Simulation summary

F6 Y1 Zr1 in Fm-3m, +1% uniaxial strain parallel to [110]
functional: HSE06 hybrid DFT
volume: 19.7 Å³ per atom

Ca1 O2 Sr1 in P4/mmm
functional: DFT (PBEsol)
volume: 15.4 Å³ per atom

InB4NSb4 in R3m
functional: SG4
volume: 17.5 Å³ per atom

Bi1 Br1 Ca4 Cl1 P1 in P2/m
functional: DFT-LDA
volume: 27.0 Å³ per atom

Cd2 Mg2 Se1 Te3 in R3m
functional: HSE06 hybrid DFT
volume: 32.7 Å³ per atom

Au1 Bi1 O6 Sr2 in C2/m
functional: r2SCAN meta-GGA
volume: 15.1 Å³ per atom

Co2 P2 S1 Se1 in P2_1
functional: r2SCAN+rVV10
volume: 13.7 Å³ per atom

LiAlSi in F-43m
functional: DFT-LDA
volume: 16.7 Å³ per atom
measured: volume 17.38 Å³/atom (diffraction)